How well do first-principles methods describe SrAl2O4 (P63)?

Lattice constant a: calculated: DFT-PBEsol 8.898 Å | experiment: 8.926 Å (diffraction)
Lattice constant c: calculated: DFT-PBEsol 8.371 Å | experiment: 8.498 Å (hexagonal, high-temperature polymorph)
Volume: calculated: DFT-r2SCAN 13.74 Å³/atom | experiment: 13.96 Å³/atom (diffraction)